Benchmark for hexagonal close-packed Li

Lattice constant c: experiment: 5.093 Å (78 K, diffraction) | calculated: GGA-PBE 4.996 Å; GGA-PBEsol 4.989 Å
Lattice constant a: experiment: 3.111 Å (alpha, hcp (Mg type), below 72 K) | calculated: GGA-PBEsol 3.052 Å; GGA-PBE 3.049 Å